First-principles data

ordered Cd0.75Zn0.25Te0.75Se0.25 (R3m)
functional: MS2
calculated Eg: 0.82 eV

ordered InSe0.5S0.5 (Pmn2_1)
functional: PW91
calculated Eg: 0.64 eV

(110) ordered Rb0.5Na0.5Cl0.5I0.5 surface (P4mm), 6.5 Å slab
functional: HSE06@PBE
calculated Eg: 4.98 eV

Na6AuAgO4 (Cmmm)
functional: HSEsol
calculated Eg: 3.00 eV

Al3P2Sb (I-4m2)
functional: PBE0
calculated Eg: 2.30 eV

RbGeCl3 (P2_1/m)
functional: HSE06@PBE
calculated Eg: 4.51 eV
measured: optical gap 3.9 eV (powder, UV-visible absorption edge)

(010) In2O3 surface (Pbcn), 5.5 Å slab
functional: r2SCAN+D3(BJ)-ATM
calculated Eg: 1.09 eV
measured: bulk In2O3 (cubic, Ia-3): band gap 2.6 eV (indirect, forbidden)

(110) thortveitite-type Cd2As2O7 surface (C2/m), 11.1 Å slab
functional: HSE06@PBE
calculated Eg: 3.47 eV

MgCd5 (P-62m)
functional: PBE+D3(BJ)
calculated Eg: 0.00 eV

AgAuF4 (I4/mcm)
functional: LAK
calculated Eg: 1.17 eV

CuSnO2 (P4mm), two-dimensional structure, number of layers: 1
functional: r²SCAN
calculated Eg: 0.00 eV

(11-20) SrMg2N2 surface (P-3m1), 7.3 Å slab
functional: PBE+D3(BJ)
calculated Eg: 0.65 eV

chalcopyrite ZnSnAs2 (I-42d), (110) surface, 6.2 Å film
functional: HSE
calculated Eg: 0.47 eV
measured: bulk ZnSnAs2 (I-42d): band gap 0.7 eV

Rb2Sn2O3 (R-3m)
functional: PBE0@PBE
calculated Eg: 2.34 eV

HfGe2N4 (Fd-3m)
functional: GLLB-SC
calculated Eg: 4.15 eV

PbCdSSe (R3m)
functional: HSE03
calculated Eg: 1.00 eV

(100) ordered W0.5Mo0.5 surface (C2/m), 13.3 Å slab
functional: GGA-PBEsol
calculated Eg: 0.00 eV

(100) Mg3SSeTe surface (Imm2), 4.3 Å slab
functional: r²SCAN
remark: doubtful: the cells may differ in a second way, such as a distortion that only some of them made, so their differences needn't come from the stated change
calculated Eg: 2.99 eV

NbWMo2 (Cmmm)
functional: GGA-PBE
calculated Eg: 0.00 eV

Tl2O (R-3m)
functional: LDA (VWN)
calculated Eg: 0.47 eV

NaLaO2 (R-3m)
functional: HSE06@PBE
calculated Eg: 5.50 eV

Ba2SrHf3O9 (Cmmm)
functional: LDA
calculated Eg: 3.49 eV

(010) ordered Hf0.5Zr0.5O2 surface (Pmmn), 3.6 Å slab
functional: GGA-PBE
calculated Eg: 3.72 eV

SnSSe (C2/m), sheet, 1 layer
functional: PBE0@PBE
calculated Eg: 2.34 eV
measured: SnSSe (alloy, P-3m1): band gap 1.59 eV (nanostructure, diffuse reflectance)